{"compound": "ScLaB₂O₆", "space_group": "R3̄", "system": "-1.5% uniaxial strain along [11-20]", "method": "PBEsol", "total energy per atom referenced to zero strain [meV/atom]": 1.267, "tension-positive uniaxial stress [GPa]": -2.143}
{"compound": "SnAgCu₂", "space_group": "Fm3̄m", "system": "on the lattice of Cu2NiSn", "method": "AM05", "calculated energy gap [eV]": 0.00}
{"compound": "barium aluminum tantalate (Ba₂AlTaO₆)", "space_group": "P4/mmm", "system": "+3.6% shear strain between [100] and [001]", "method": "PBEsol", "remark": "doubtful", "electron effective mass [m_0]": 0.40}
{"compound": "InLiCs₂Br₆", "space_group": "Fm3̄m", "method": "PBE+D3", "remark": "without LO-TO splitting", "highest optical phonon frequency at Γ [cm^-1]": 189}
{"compound": "In₂Ni₃", "space_group": "R3̄m", "method": "PET-OMat-S (machine-learned potential)", "remark": "without LO-TO splitting", "highest optical phonon frequency at Γ [cm^-1]": 246}
{"compound": "Sn₂Cd₂S₃Se", "space_group": "Cm", "system": "at 6 GPa", "method": "PBE0", "remark": "doubtful: the k-points may have missed a band edge, or a crossing of bands", "calculated energy gap [eV]": 1.00}
{"compound": "NbTaNa₂O₆", "space_group": "Amm2", "method": "PBE", "longest Ta–X distance (X = first-shell neighbor) [Å]": 2.076}
{"compound": "TiO2(B)", "space_group": "C2/m", "method": "PBE", "shortest O nearest-neighbour distance [Å]": 1.774, "longest O–X distance (X = first-shell neighbor) [Å]": 2.161}
{"compound": "BiMgK", "space_group": "P4/nmm", "method": "PBEsol", "compression modulus [GPa]": 22}
{"compound": "Ga4Se3Te3", "system": "sheet, on the lattice of Sb4Se3Te3", "method": "r²SCAN", "remark": "doubtful: a control may not isolate what it is meant to, or may not be quite as described", "valence band maximum below the vacuum level [eV]": 5.43}
{"compound": "wurtzite cadmium monosulfide", "space_group": "P6₃mc", "system": "at 1 GPa", "method": "PBE", "cell parameter a [Å]": 4.171, "length of lattice vector c [Å]": 6.790, "ρ [g/cm^3]": 4.689, "mean nearest-neighbour distance [Å]": 2.550, "shortest Cd nearest-neighbour distance [Å]": 2.550, "longest Cd–X distance (X = first-shell neighbor) [Å]": 2.556, "experiment": "CdS (greenockite, hexagonal, P63mc) at ambient pressure: density = 4.82 g/cm³; CdS (hexagonal, P63mc) at ambient pressure: a = 4.136, c = 6.713 Å"}
{"compound": "MoWV₂Te₈", "space_group": "P3m1", "system": "-0.5% biaxial strain in the (0001) plane", "method": "rev-vdW-DF2", "calculated energy gap [eV]": 0.00}
{"compound": "HgBiO2", "space_group": "P21/m", "method": "PBE+D3(BJ)", "V/N [Å3/atom]": 18.1}
{"compound": "cubic chromium(III) nitride", "method": "PBE", "remark": "not the ground state", "density of states N(E) averaged over approximately EF ± 0.2 eV [states/eV per atom]": 1.223, "average Fermi velocity [10⁵ m/s]": 2.318, "near-EF spin polarization [%]": 63.33, "largest local spin magnetic moment μ_spin [Bohr magnetons]": 1.960, "experiment": "ordered moment = 2.4 μB (for Cr, in the orthorhombic phase below the Néel point, by neutron diffraction)"}
{"compound": "PbTi₂C MAX phase", "system": "+1.5% biaxial strain in the (0001) plane", "method": "optB88-vdW", "density of states N(E) averaged over approximately EF ± 0.2 eV [states/eV per atom]": 0.581}
{"compound": "Cd₃ZnS₄", "space_group": "Cm", "system": "P1 order with 46% unlike pairs", "method": "Stillinger-Weber (force field)", "ΔE relative to the Cm configuration [meV/atom]": -2.995}
{"compound": "antifluorite Mg2Sn", "space_group": "Fm-3m", "method": "PET-OMat-S (machine-learned potential)", "V/N [Å3/atom]": 26.3, "experiment": "volume = 25.80 Å³/atom (diffraction)"}
{"compound": "plumbous oxide (PbO)", "system": "sheet, +2% uniaxial strain along a shortest lattice vector", "method": "PBEsol", "valence band maximum below the vacuum level [eV]": 4.88}
{"compound": "CuSeS", "space_group": "Pca2₁", "method": "WC", "formation energy [eV/atom]": -0.17}
{"compound": "NaScHf2O6", "space_group": "I-42m", "system": "at 16 GPa", "method": "PBE", "volumetric change [%]": -7.769}
{"compound": "TaNbAs2", "space_group": "Imm2", "system": "+0.5% biaxial strain in the (001) plane", "method": "PBEsol", "lowest ω_opt(Γ) (< 0 if imaginary) [cm^-1]": 132.6}
{"compound": "CrWN₂", "space_group": "P3m1", "method": "PBEsol", "remark": "doubtful", "DOS at EF [states/eV per atom]": 0.506}
{"compound": "V₂WNbO₈", "space_group": "P2/m", "method": "MACE-MPA-0 (machine-learned potential)", "remark": "doubtful: it relaxed to a cell whose proportions differ from the given one's by over 8%", "compression modulus [GPa]": 175}
{"compound": "NiPdSi₂", "space_group": "P2₁/m", "system": "-0.75% biaxial strain in the (001) plane", "method": "WC", "V/N [Å3/atom]": 13.3}
{"compound": "CdSn₂SeTe₂", "space_group": "P3m1", "method": "PET-OMat-S (machine-learned potential)", "V/N [Å3/atom]": 30.1}
{"compound": "Sn₃Si₅", "space_group": "Pmm2", "method": "GFN1-xTB (tight binding)", "remark": "without LO-TO splitting", "highest optical phonon frequency at Γ [cm^-1]": 470}
{"compound": "Hf₂BiKO₆", "space_group": "Amm2", "system": "+0.8% biaxial strain in the (001) plane", "method": "PBE", "longest Bi–X distance (X = first-shell neighbor) [Å]": 2.467, "perpendicular strain ε⊥ along the (001) normal [%]": -0.660}
{"compound": "ilmenite sodium metaantimonate", "space_group": "R3̄", "method": "PBE", "remark": "doubtful", "directional harmonic mean hole mass ⟨1/mh*⟩⁻¹ [m_0]": 4.312}
{"compound": "In₂Zn₂O₅", "space_group": "P6₃/mmc", "method": "PBEsol", "electron effective mass [m_0]": 0.14}
{"compound": "Co₃OsZr₂", "space_group": "R3̄m", "method": "MACE-MPA-0 (machine-learned potential)", "compression modulus [GPa]": 189}
{"compound": "YTiGe", "space_group": "P4/nmm", "system": "-2.4% biaxial strain in the (001) plane", "method": "PBEsol", "cell parameter a [Å]": 3.915, "length of lattice vector c [Å]": 7.709, "ρ [g/cm^3]": 5.886, "mean nearest-neighbour distance [Å]": 2.768, "shortest Ge nearest-neighbour distance [Å]": 2.714, "longest Ge–X distance (X = first-shell neighbor) [Å]": 3.168, "experiment": "unstrained YTiGe (P4/nmm): a = 4.034, c = 7.6 Å (powder X-ray diffraction)"}
{"compound": "Al₃AuLa", "space_group": "I4mm", "method": "r²SCAN", "formation energy [eV/atom]": -0.73}